Simulation summary

Experimentally, ZrFe2 (Fd-3m) has a = 7.087 Å (diffraction).
Q: What does revPBE+D3 give for C15 ZrFe2 [Fd-3m]?
A: The lattice constant a is 6.938 Å.

Q: What does revPBE+D3 give for Sr2Si5N8 [Pmn21]?
A: The lattice constant a is 5.699 Å, the lattice constant b is 6.794 Å and the lattice constant c is 9.334 Å.

Experimentally, Be2B (Fm-3m) has a = 4.67 Å (cubic).
Task: estimate the rVV10 result for antifluorite diberyllium boride.
Answer: lattice constant a 4.565 Å

Task: estimate the PBE+D3 result for Tl2Hg3Se4 [C2/c].
Answer: lattice constant a 12.010 Å, lattice constant b 7.011 Å, lattice constant c 13.276 Å and cell angle β 116.65 degrees